First-principles data

PBE+D3(BJ) predicts that α-bismuth(I) iodide in C2/m, No. 12 has a calculated energy gap of 0.53 eV. In experiments on it, the band gap is 0.17 eV (roughly, a direct gap, at 80 K, by angle-resolved photoemission, on a single crystal).
GW (G0W0@PBE) gives w-boron nitride a calculated energy gap of 6.75 eV. In the lab, BN (hexagonal, P63/mmc) shows a band gap of 6.4 eV (approximate).
r²SCAN predicts that Ag3AsSe3 in R3c, No. 161 (at 4.5 GPa) has a calculated energy gap of 0.57 eV.
GGA-PBE predicts that LiTaP3O10H in C2 has a calculated energy gap of 0.37 eV.
GGA-PBE predicts that GaTi2 in P6_3/mmc, No. 194 (at 7.5 GPa) has a calculated energy gap of 0.00 eV.
rSCAN predicts that copper metastannate in C2/m, No. 12 has a calculated energy gap of 0.00 eV.
HSE predicts that aluminium antimonide in F-43m, No. 216 has a calculated energy gap of 1.74 eV. Measurements on AlSb (F-43m) find a band gap of 1.6 eV.
HSE06@PBE predicts that ClILiNa in R3m, No. 160 (at 1 GPa) has a calculated energy gap of 4.21 eV.
HSE gives manganese silicon nitride in Pna2_1, No. 33 (AFM, alternating (001) planes) a calculated energy gap of 3.55 eV. When MnSiN2 (Pna21) is measured, the band gap is 3.5 eV (powder, diffuse reflectance).
HSE06@PBE predicts that InGa5N6 in Cm (+2% biaxial strain in the (001) plane, other dimensions held) has a calculated energy gap of 1.96 eV.
LDA predicts that CuInP4Sn2 in I-4, No. 82 (+3.6% [100]/[001] shear strain) has a calculated energy gap of 0.00 eV.
HSE06@PBE gives Br5KSn2 in I4/mcm, No. 140 a calculated energy gap of 3.09 eV.